Calculated properties

InBAl2N4 (space group P-42m) was studied in DFT-r2SCAN, where its average volume per atom equals 10.2 Å³/atom.

A 2D sheet of CdI2 (+1.5% biaxial strain in its plane) was studied in DFT-PBEsol (remark: without LO-TO splitting), where its top zone-centre optical mode equals 142 cm^-1.

Within DFT-PBEsol, Mg2AgCd (space group Fm-3m) (-2% uniaxial strain along [111]) is found to have a unit-cell edge length a of 6.677 Å, a ρ of 6.003 g/cm^3, an average nearest-neighbor distance of 2.842 Å, a shortest bond length from Cd to its first coordination sphere of 2.851 Å, a longest Cd–neighbour distance in the first coordination sphere of 2.904 Å and a mean transverse normal strain of 0.358 %.

Ni2Si (space group Pnma) was studied in PET-OMat-S (machine-learned potential), where its average volume per atom equals 11.0 Å³/atom. Measurements on it find a volume of 10.92 Å³/atom (diffraction).

Mg2CdZnO4 (space group Pm) (+1.6% biaxial strain in the (001) plane, other dimensions held) was studied in DFT-PBEsol (remark: without LO-TO splitting), where its top zone-centre optical mode equals 553 cm^-1.

Si4C3Ge (space group Amm2) (+0.8% uniaxial strain along [010]) was studied in optB88-vdW, where its N(E) within ~0.2 eV of EF equals 0.102 states/eV per atom.

Within PET-OMat-S (machine-learned potential), AlGe2TaO6 (space group Fm-3m) (at 2.5 GPa) is found to have an average volume per atom of 11.4 Å³/atom.

Mg2HfSiO6 (space group R3) (-1.2% uniaxial strain along [0001]) was studied in PET-OMat-S (machine-learned potential), where its average volume per atom equals 10.2 Å³/atom.

Within DFT (LDA), fcc Ir (space group Fm-3m) is found to have a compression modulus of 407 GPa. As measured, Ir (Fm-3m) has a bulk modulus of 370 GPa (polycrystal, 298 K).

Within DFT-PBEsol, Hg2Zn5S6Te (space group R3m) is found to have an average volume per atom of 22.1 Å³/atom.

CsGeIBr2 (space group P4/mmm) was studied in DFT-PBE, where its computed VBM–CBM gap equals 0.61 eV.

Within rigid-ion Morse (force field), ilmenite MgSnO3 is found to have a compression modulus of 150 GPa.

Ta3CB2 (space group Amm2) was studied in r2SCAN+SOC (remark: doubtful: it includes the strain energy of another functional's geometry), where its ΔEf equals -0.39 eV/atom.

Within AM05, Ge3Si3N8 (space group P-6) (-2.25% biaxial strain in the (0001) plane, other dimensions held) (remark: doubtful) is found to have a hole effective mass (harmonic mean over directions) of 1.691 mₑ.

Within DFT-PBEsol, Na4Rh2HgSi (space group R3m) is found to have a N(E) within ~0.2 eV of EF of 0.413 states/eV per atom.

Within HSE06@PBE, a sheet of Sn2S3Se (remark: doubtful) is found to have a valence band maximum below the vacuum level of 6.72 eV.